Simulation summary

formula	symmetry	case	measured	theory	result
half-Heusler LiZnP	-	at a pressure of 6 GPa	-	PBEsol	VRH Poisson's ratio 0.228; aggregate compressional wave velocity V_P 6.673 km s⁻¹; polycrystalline transverse sound velocity 3.959 km s⁻¹; θ_D from the mean sound velocity 539.6 K
CaCl2	Fm-3m	-	-	revPBE+D3	VRH Poisson's ratio 0.349; aggregate compressional wave velocity V_P 4.984 km s⁻¹; polycrystalline transverse sound velocity 2.401 km s⁻¹; θ_D from the mean sound velocity 272.4 K
beta1-Ni3Si	-	-	-	PBEsol	VRH Poisson's ratio 0.288; aggregate compressional wave velocity V_P 6.962 km s⁻¹; polycrystalline transverse sound velocity 3.799 km s⁻¹; θ_D from the mean sound velocity 578.5 K
LiZnN	F-43m	-	-	PBEsol	VRH Poisson's ratio 0.204; aggregate compressional wave velocity V_P 7.076 km s⁻¹; polycrystalline transverse sound velocity 4.314 km s⁻¹; θ_D from the mean sound velocity 668.4 K
antiperovskite Sc3SnC	-	-	-	PBEsol	VRH Poisson's ratio 0.184; aggregate compressional wave velocity V_P 6.798 km s⁻¹; polycrystalline transverse sound velocity 4.231 km s⁻¹; θ_D from the mean sound velocity 529.4 K
cubic BAs	F-43m	-	Poisson's ratio 0.22 (cubic), microindentation hardness 19 GPa, Debye temperature 800 K (zincblende)	PBEsol	VRH Poisson's ratio 0.152; Vickers hardness predicted by an empirical model 19.30 GPa; aggregate compressional wave velocity V_P 7.720 km s⁻¹; polycrystalline transverse sound velocity 4.947 km s⁻¹; θ_D from the mean sound velocity 677.3 K
Ag	Fm-3m	-	Poisson's ratio 0.37 (fcc, 298 K), longitudinal speed of sound 3.6 km/s (isotropic), transverse speed of sound 1.61 km/s (polycrystal, 295 K), Debye temperature 215 K (fcc)	PET-OMAD-S (machine-learned potential)	VRH Poisson's ratio 0.339; aggregate compressional wave velocity V_P 3.930 km s⁻¹; polycrystalline transverse sound velocity 1.940 km s⁻¹; θ_D from the mean sound velocity 254.2 K
rock-salt CaO	Fm-3m	-	Poisson's ratio 0.21 (isotropic average of measured elastic constants), longitudinal speed of sound 8.12 km/s (rock salt, polycrystal), transverse speed of sound 4.88 km/s (rock salt, polycrystal), Debye temperature 654 K (lime, polycrystal, 298 K, from elastic constants, 98% dense)	PBE	VRH Poisson's ratio 0.215; aggregate compressional wave velocity V_P 7.877 km s⁻¹; polycrystalline transverse sound velocity 4.744 km s⁻¹; θ_D from the mean sound velocity 646.6 K
B1 LiCl	-	-	Poisson's ratio 0.244 (single crystal, 300 K), longitudinal speed of sound 5.273 km/s (rock salt, 295 K, Hill average of measured single-crystal constants, ultrasonic pulse), transverse speed of sound 3.108 km/s (rock salt, 300 K, Hill average of single-crystal constants, ultrasonic pulse), Debye temperature 422 K	PBEsol	VRH Poisson's ratio 0.225; aggregate compressional wave velocity V_P 5.550 km s⁻¹; polycrystalline transverse sound velocity 3.308 km s⁻¹; θ_D from the mean sound velocity 430.6 K
alpha-Ca	-	-	Poisson's ratio 0.31 (fcc, polycrystal, derived from measured elastic moduli), longitudinal speed of sound 4.39 km/s, transverse speed of sound 2.49 km/s, Debye temperature 226 K (calorimetric, heat capacity Debye fit)	LDA	VRH Poisson's ratio 0.322; aggregate compressional wave velocity V_P 4.087 km s⁻¹; polycrystalline transverse sound velocity 2.095 km s⁻¹; θ_D from the mean sound velocity 207.9 K
half-Heusler TiPtGe	-	at a pressure of 12 GPa	-	PBEsol	VRH Poisson's ratio 0.357; aggregate compressional wave velocity V_P 5.414 km s⁻¹; polycrystalline transverse sound velocity 2.550 km s⁻¹; θ_D from the mean sound velocity 337.4 K
B20 PtAl	-	-	-	PBEsol	VRH Poisson's ratio 0.324; aggregate compressional wave velocity V_P 4.939 km s⁻¹; polycrystalline transverse sound velocity 2.518 km s⁻¹; θ_D from the mean sound velocity 345.1 K
TiMo3	P2/m	-	-	r2SCAN	VRH Poisson's ratio 0.330; aggregate compressional wave velocity V_P 6.202 km s⁻¹; polycrystalline transverse sound velocity 3.125 km s⁻¹; θ_D from the mean sound velocity 417.4 K
c-Si	-	at a pressure of 2 GPa	Si (Fd-3m) at ambient pressure: Poisson's ratio 0.23 (substrate), longitudinal speed of sound 8600 m/s, or 8.6 km/s, transverse speed of sound 5.34 km/s; Si (diamond, Fd-3m) at ambient pressure: Debye temperature 625 K (mean value)	PBE	VRH Poisson's ratio 0.232; aggregate compressional wave velocity V_P 8.838 km s⁻¹; polycrystalline transverse sound velocity 5.218 km s⁻¹; θ_D from the mean sound velocity 634.1 K
L12 ScAl3	Pm-3m	-	Poisson's ratio 0.201	PBEsol	VRH Poisson's ratio 0.177; aggregate compressional wave velocity V_P 7.895 km s⁻¹; polycrystalline transverse sound velocity 4.946 km s⁻¹; θ_D from the mean sound velocity 632.8 K
rock-salt AgBr	Fm-3m	-	Poisson's ratio 0.399 (rock salt, single crystal, 300 K, Hill average of measured single-crystal constants, ultrasonic pulse), longitudinal speed of sound 2.9 km/s, Debye temperature 140 K (calorimetric, Debye fit near T = 0.3 theta)	PBE	VRH Poisson's ratio 0.397; aggregate compressional wave velocity V_P 2.837 km s⁻¹; polycrystalline transverse sound velocity 1.172 km s⁻¹; θ_D from the mean sound velocity 135.2 K
pyrite-type CuSe2	-	-	Debye temperature 250 K (calorimetric, low-temperature specific heat)	PBEsol	VRH Poisson's ratio 0.327; aggregate compressional wave velocity V_P 4.255 km s⁻¹; polycrystalline transverse sound velocity 2.156 km s⁻¹; θ_D from the mean sound velocity 272.5 K
half-Heusler LiInGe	-	-	-	PBEsol	VRH Poisson's ratio 0.198; aggregate compressional wave velocity V_P 4.333 km s⁻¹; polycrystalline transverse sound velocity 2.660 km s⁻¹; θ_D from the mean sound velocity 318.2 K
Ru2CuAl	Pmm2	-	-	PBEsol	VRH Poisson's ratio 0.343; aggregate compressional wave velocity V_P 6.015 km s⁻¹; polycrystalline transverse sound velocity 2.940 km s⁻¹; θ_D from the mean sound velocity 416.9 K
B1 KCl	-	-	Poisson's ratio 0.27 (sylvite, isotropic polycrystal average), longitudinal speed of sound 3.88 km/s (sylvite), transverse speed of sound 2.182 km/s (rock salt, 298 K, Hill average from single-crystal elastic constants, ultrasonic pulse), Debye temperature 230 K (sylvite)	LDA	VRH Poisson's ratio 0.292; aggregate compressional wave velocity V_P 4.268 km s⁻¹; polycrystalline transverse sound velocity 2.313 km s⁻¹; θ_D from the mean sound velocity 252.5 K
inverse perovskite Sc3AlC	-	-	-	PBEsol	VRH Poisson's ratio 0.176; aggregate compressional wave velocity V_P 8.317 km s⁻¹; polycrystalline transverse sound velocity 5.213 km s⁻¹; θ_D from the mean sound velocity 653.6 K
B1 RbBr	-	at a pressure of 4.5 GPa	RbBr (rock salt, Fm-3m) at ambient pressure: Poisson's ratio 0.297 (single crystal, 300 K, Hill average of measured single-crystal constants, ultrasonic pulse)	PBE	VRH Poisson's ratio 0.378
rock-salt BaO	Fm-3m	at a pressure of 6 GPa	BaO (NaCl type, Fm-3m) at ambient pressure: Debye temperature 291 K (from elastic constants); BaO (rock salt, Fm-3m) at ambient pressure: Poisson's ratio 0.282 (280 K, adiabatic, Hill average of single-crystal constants, ultrasonic pulse), longitudinal speed of sound 4.523 km/s (298 K, adiabatic, Hill average of single-crystal constants, ultrasonic pulse), transverse speed of sound 2.43 km/s (298 K, adiabatic, Hill average of single-crystal constants, ultrasonic pulse)	PBEsol	VRH Poisson's ratio 0.326; aggregate compressional wave velocity V_P 4.929 km s⁻¹; polycrystalline transverse sound velocity 2.504 km s⁻¹; θ_D from the mean sound velocity 311.2 K
NaCl-type LiH	-	-	Poisson's ratio 0.089 (polycrystal, 298 K, 7Li isotope, Voigt average of single-crystal constants, ultrasound), longitudinal speed of sound 10.67 km/s (polycrystal, 298 K, 6Li isotope, ultrasound), transverse speed of sound 7.18 km/s (polycrystal, 298 K, 6Li isotope, ultrasound), Debye temperature 953 K (0 to 300 K, calorimetric, 7Li isotope, average over 0-300 K)	PBEsol	VRH Poisson's ratio 0.068; aggregate compressional wave velocity V_P 10.82 km s⁻¹; polycrystalline transverse sound velocity 7.365 km s⁻¹; θ_D from the mean sound velocity 1203 K